Computed values

We ran vdW-DF2 on hexagonal Sn3Hf5 (space group #193) and found that its volume is 23 Å^3/atom. Measurements on it find a volume of 21.79 Å³/atom (diffraction).